GGA-PBEsol run on (100)-oriented rutile VO₂ surface (space group P4₂/mnm), t_film = 4.6 Å (remark: doubtful) finished: workfunction = 5.40 eV; vs experimental value: VO2 (P21/c): work function 4.81 eV
PW91 run on rocksalt NaF finished: enthalpy of formation = -2.76 eV atom⁻¹; vs experimental value: formation enthalpy -136 kcal/mol, or -2.949 eV/atom (NaCl type, 298 K)
HSE06@PBE run on monoclinic InSe (space group C2/m), sheet, 3 layers finished: electron affinity (EA) = 3.90 eV; vs experimental value: InSe (layered, R3m): electron affinity 4.45 eV (few layers)
SevenNet-0 (machine-learned potential) run on MgCdF₄ (space group Cmmm), neutral F vacancy (V_{F}) (4-fold site), in-plane biaxial strain of +1.5%, (010)-oriented ({110} in the tetragonal setting), supercell size 24 atoms, elemental reference states finished: formation enthalpy = 3.89 eV
rev-vdW-DF2 run on WMoTe₄ (space group P2₁/m), neutral H in an interstitial position (Hᵢ), 24-atom simulation cell finished: density of states within about 0.4 eV of the Fermi energy = 0.327 states/eV per atom
r²SCAN run on SnGeSi14 (space group P-42m), neutral Sn interstitial, 32-atom cell, from the pure elements (remark: doubtful: it includes the strain energy of another functional's geometry) finished: formation enthalpy = 4.67 eV
PBE+D3(BJ) run on Hf4SeS7 (space group P3m1) (remark: doubtful) finished: static relative permittivity = 32.0
GGA-PBE run on KNaSb₂O₆ (space group R3), neutral Sb vacancy (V_{Sb}) (site 1 of 2), 30-atom simulation cell finished: total spin magnetic moment of the cell = 5 Bohr magnetons, maximum site-projected spin moment = 0.729 Bohr magnetons
GGA-PBE run on Ga3Al2As5 (space group Cm), neutral As vacancy (site 2 of 3), 30-atom cell (remark: doubtful) finished: total spin magnetic moment of the cell = 0.106 Bohr magnetons, maximum site-projected spin moment = 0.006 Bohr magnetons
GGA-PBEsol run on YNi₂B₂C (space group I4/mmm), Cu-on-Ni substitution (Cu_{Ni}), 25% Cu doping finished: density of states within about 0.4 eV of the Fermi energy = 0.448 states/eV per atom
GGA-PBEsol run on (112̄0)-oriented K₂PtSi₂ surface (space group P3̄m1), t_film = 5.7 Å finished: valence band maximum below the vacuum level = 2.86 eV
GGA-PBE run on MgTe (space group F-43m), Sb substituting for Mg, 6.25% Sb finished: a-axis lattice constant = 6.549 angstrom, average bond length at the dopant site (4 nearest neighbors) = 3.086 angstrom, relative change in volume per atom = 1.917 %
r²SCAN run on Mn2SiGe (space group P21), (001) surface, 4.6 Å film finished: theoretical band gap Eg = 0.00 eV
DFT-LDA run on Al₅PAs₃Sb (space group R3m) finished: hole eff. mass (directional harmonic avg.) = 0.265 m0
GGA-PBE run on Re₃Ir (space group I4/mmm) (remark: doubtful: it includes the strain energy of another functional's geometry) finished: enthalpy of formation = -0.08 eV atom⁻¹
PET-OMAD-S (machine-learned potential) run on In3Ga2P3As2 (space group Imm2) finished: average volume per atom = 24.3 Å³/atom